tungstenite (tungsten disulfide) [#194], neutral interstitial sulfur, 24 atoms per supercell | DFT-HSE06 | theoretical widest gap near the Fermi level: 1.389 eV | theoretical gap between filled and empty levels: 1.389 eV; vs experiment: undoped WS2 (P63/mmc): band gap = 1.4 eV (indirect, bulk)
tetragonal Cd1 Mg3 O4 [#115], copper-on-magnesium substitution (site 2 of 2), 1-in-12 replacement | DFT-HSE06 | theoretical widest gap near the Fermi level: 2.925 eV | theoretical gap between filled and empty levels: 2.925 eV | net spin moment of the cell: 1 μB | largest spin moment on one atom: 0.759 μB
Mg3ZnSn2O8 [R-3m] | HSE06@PBE | theoretical widest gap near the Fermi level: 3.136 eV | theoretical gap between filled and empty levels: 3.136 eV
orthorhombic S4 Sn1 Sr2 [#40], neutral sulfur on the tin site, 28 atoms per supercell | HSE06@PBE | theoretical widest gap near the Fermi level: 2.164 eV | theoretical gap between filled and empty levels: 2.164 eV
monoclinic K1 Li1 Nb2 O6 [#5], titanium-on-niobium substitution (site 1 of 2), 1-in-6 replacement | DFT-PBEsol | theoretical widest gap near the Fermi level: 2.537 eV | theoretical gap between filled and empty levels: 0.955 eV
tetragonal Al1 Mg4 Nb1 O8 [#82] | HSE06@PBE | theoretical widest gap near the Fermi level: 5.166 eV | theoretical gap between filled and empty levels: 5.166 eV
trigonal S1 Se5 Zn6 [#156], neutral vacant zinc site (site 3 of 6), 48 atoms per supercell | DFT-r2SCAN (remark: doubtful) | theoretical widest gap near the Fermi level: 1.979 eV
monoclinic Ge1 N8 Si5 [#6] | DFT-HSE06 | theoretical widest gap near the Fermi level: 5.641 eV | theoretical gap between filled and empty levels: 5.641 eV
rhombohedral Al1 Ga1 O6 Y2 [#146] | HSE06@PBE | theoretical widest gap near the Fermi level: 6.170 eV | theoretical gap between filled and empty levels: 6.170 eV
wurtzite lithium fluoride | HSE06@PBE | theoretical widest gap near the Fermi level: 9.908 eV | theoretical gap between filled and empty levels: 9.908 eV; vs experiment: LiF (rock salt, Fm-3m): band gap = 13.7 eV (mostly low-temperature values)
HfSnS4 [P3m1], Cl substituting for S (site 3 of 4), 1 in 16 | HSEsol | theoretical widest gap near the Fermi level: 1.761 eV | theoretical gap between filled and empty levels: 0.000 eV
rhombohedral As1 Li6 Sb1 [#166], neutral vacant lithium site (next to 1 As, 4 Li and 3 Sb), 32 atoms per supercell | AM05 (remark: doubtful) | theoretical widest gap near the Fermi level: 0.816 eV
rhombohedral Al3 O6 Sc1 [#146], neutral vacant aluminum site (site 3 of 3), 40 atoms per supercell | DFT-PBE | theoretical widest gap near the Fermi level: 4.688 eV | theoretical gap between filled and empty levels: 0.000 eV
trigonal Ga1 In2 N3 [#156], neutral indium on the gallium site (site 2 of 2), 36 atoms per supercell | DFT-HSE06 | theoretical widest gap near the Fermi level: 1.026 eV | theoretical gap between filled and empty levels: 1.026 eV
trigonal Ga4 Se3 Te1 [#156] | DFT-HSE06 | theoretical widest gap near the Fermi level: 1.318 eV | theoretical gap between filled and empty levels: 1.318 eV
monoclinic Li1 Na2 O6 Rh3 [#12], neutral rhodium on the sodium site, 36 atoms per supercell | DFT-PBE | theoretical widest gap near the Fermi level: 0.350 eV | theoretical gap between filled and empty levels: 0.350 eV
trigonal Hg1 S2 Zn1 [#156], neutral mercury on the zinc site, 36 atoms per supercell | mBJ | theoretical widest gap near the Fermi level: 1.562 eV | theoretical gap between filled and empty levels: 1.562 eV
rosiaite-type strontium metaantimonate, neutral vacant antimony site, 27 atoms per supercell | DFT-r2SCAN | theoretical widest gap near the Fermi level: 2.114 eV | theoretical gap between filled and empty levels: 0.846 eV; vs experiment: undoped SrSb2O6 (P-31m): band gap = 5.0 eV (powder, optical)
S3 Sb4 Se1 Te2, tin-on-antimony substitution (site 3 of 4) in a sheet, 1-in-16 replacement | HSEsol | theoretical widest gap near the Fermi level: 0.417 eV | theoretical gap between filled and empty levels: 0.409 eV | largest spin moment on one atom: 0.176 μB
cubic Al3 Ga1 N4 [#215] | DFT-HSE06 | theoretical widest gap near the Fermi level: 4.638 eV | theoretical gap between filled and empty levels: 4.638 eV; vs experiment: Al0.75Ga0.25N (alloy, wurtzite, P63mc): band gap = 5.25 eV (film, 300 K, deep-UV photoluminescence)
monoclinic Cd2 Mg1 O6 Zn3 [#8], indium-on-cadmium substitution (site 2 of 2), 1-in-6 replacement | PBE+D3(BJ) | theoretical widest gap near the Fermi level: 0.415 eV | theoretical gap between filled and empty levels: 0.000 eV
YAl4N5 [C2/m] | AM05 | theoretical widest gap near the Fermi level: 1.740 eV | theoretical gap between filled and empty levels: 1.740 eV
monoclinic C1 La1 Li3 Se1 [#8], phosphorus-on-selenium substitution, 1-in-4 replacement | DFT-PBEsol | theoretical widest gap near the Fermi level: 1.440 eV | theoretical gap between filled and empty levels: 0.000 eV
orthorhombic Ga1 In1 P2 [#31], tin-on-gallium substitution, -2.25% biaxial strain in the (001) plane, 1/8 doping | PBE+D3(BJ) | theoretical widest gap near the Fermi level: 0.625 eV | theoretical gap between filled and empty levels: 0.000 eV; vs experiment: Ga1 In1 P2 (phase not stated): band gap = 1.83 eV (p-type layer in tandem cell)